[PW91] Fe4CoMnNi2 (space group P4/mmm, No. 123): DOS near EF (about ±0.2 eV) = 1.259 states/eV per atom, spin polarization around the Fermi energy = -44.78 %, maximum site-projected spin moment = 2.690 Bohr magnetons
[DFT-PBEsol] Hf3W5N8 (space group Pmm2, No. 25): DOS near EF (about ±0.4 eV) = 0.263 states/eV per atom
[DFT-PBE] MgHgCu (space group Imma, No. 74): cell volume per atom = 18.9 Å³ per atom
[LDA (VWN)] osbornite (titanium(III) nitride), +1% biaxial strain in the (110) plane: DOS near EF (about ±0.2 eV) = 0.414 states/eV per atom, average Fermi velocity = 7.103 10⁵ m/s
[MACE-MPA-0 (machine-learned potential)] cupric selenide (space group P42/mmc, No. 131): cell volume per atom = 21.2 Å³ per atom; vs observed: CuSe (P63/mmc): volume = 19.31 Å³/atom (diffraction)
[DFT-PBE] Ta2WMo2 (space group Fmmm, No. 69), +1.6% uniaxial strain along [001], other dimensions held: DOS near EF (about ±0.2 eV) = 0.565 states/eV per atom
[revTPSS] BaSrRu2O6 (space group Amm2): DOS near EF (about ±0.2 eV) = 0.599 states/eV per atom
[DFT-PBEsol] ZrCoNiSi2 (space group I-4m2, No. 119): formation energy = -0.87 eV per atom
[MACE-MPA-0+D3(BJ) (machine-learned potential)] ordered AlTe0.5Se0.25S0.25 (space group P3m1, No. 156), on the lattice of Ga4Te2SeS: bulk elastic modulus = 31 GPa
[DFT-PBE] GaAlN2 (space group P3m1): directionally averaged hole effective mass (harmonic mean) = 0.627 m₀
[PET-OMat-S (machine-learned potential)] ordered LiCl0.5Br0.5 (space group Amm2, No. 38): formation energy = -1.72 eV per atom
[DFT-PBE] ordered ReS1.5Te0.5 (space group P3m1, No. 156): DOS near EF (about ±0.2 eV) = 0.723 states/eV per atom, spin polarization around the Fermi energy = 17.38 %, maximum site-projected spin moment = 0.383 Bohr magnetons
[DFT-PBE] GdPt2AgZn2 (space group Imm2, No. 44), +1.2% biaxial strain in the (001) plane: net magnetization = 1.18 Bohr magnetons per atom
[vdW-DF-cx] thiospinel magnesium thiochromite, at 5 GPa: net magnetization = 0.86 Bohr magnetons per atom
[DFT (LDA)] strontium disilicide (space group P-3m1, No. 164): wavenumber of the lowest-lying optical phonon at the Brillouin zone centre (negative if imaginary) = 162.7 cm⁻¹
[DFT-PBE] lithium bismuthate (space group R-3c, No. 167), -1% biaxial strain in the (0001) plane: lattice strain Δd/d0 of the (0001) planes = 0.896 %
[DFT-r2SCAN] niobium subnitride (space group P-3m1, No. 164): wavenumber of the lowest-lying optical phonon at the Brillouin zone centre (negative if imaginary) = 139.3 cm⁻¹
[DFT-PBEsol] Hf5NbN6 (space group C2/m, No. 12), -2% uniaxial strain along [100]: DOS near EF (about ±0.4 eV) = 0.312 states/eV per atom, strain energy = 6.220 meV/atom, σ (uniaxial, tension positive) = -8.938 GPa
[DFT-PBE] NaCrSe2 (space group C2/m, No. 12), at 2 GPa (remark: not the ground state): cell volume per atom = 20.2 Å³ per atom; vs observed: NaCrSe2 (R-3m) at ambient pressure: volume = 20.34 Å³/atom (4 K, diffraction)
[DFT-PBE] wurtzite-derived magnesium germanium nitride (remark: without LO-TO splitting): highest Γ-point phonon frequency = 746 cm⁻¹
[SCAN] ScGe2SbS5, isolated sheet: directionally averaged hole effective mass (harmonic mean) = 0.543 m₀
[DFT-PBEsol] calcium diiodide (space group Pnnm, No. 58): crystallographic density Dx = 4.078 g/cc, mean distance to the closest neighbouring atom = 3.092 Å, lattice parameter a = 7.014 Å, unit-cell parameter b = 7.490 Å, c lattice constant = 4.555 Å, average I-site bond length (3 nearest neighbors) = 3.104 Å; vs observed: CaI2 (hexagonal, P-3m1): density = 3.96 g/cm³
[DFT-PBE] Fe2PtNi (space group I4/mmm, No. 139): net magnetization = 1.69 Bohr magnetons per atom
[rVV10] AlCu (space group R-3m, No. 166), +2.4% uniaxial strain along [0001], other dimensions held (remark: doubtful): σ (uniaxial, tension positive) = 5.536 GPa